Simulation summary

## MoN2 (P-6m2)
DFT-r2SCAN results
elastic shear modulus: 218 GPa
Young's modulus (Y): 541 GPa
Poisson ratio: 0.24
density: 7.26 g/cm³
bulk modulus B: 337 GPa
elastic anisotropy (universal index): 0.37
lab value: MoN2 (3-layer polytype, R3m): bulk modulus = 77 GPa (powder, 300 K, synchrotron XRD in diamond-anvil cell)

## Au6Cu5Ni (Immm)
DFT-r2SCAN results
resistivity–mean free path product along the worst axis: 10.2 ×10⁻¹⁶ Ω m²

## CrVC2 (R-3m)
DFT-r2SCAN results
absorptive part of the interband relative permittivity at 3 eV: 16
absorptive part of the interband relative permittivity at 5 eV: 12

## Pu2SrRb3O9 (Cm)
r2SCAN+U results
E_VBM − E_VBM(opposite spin): 0.76 eV
opposite-spin CBM relative to the overall CBM: 0.13 eV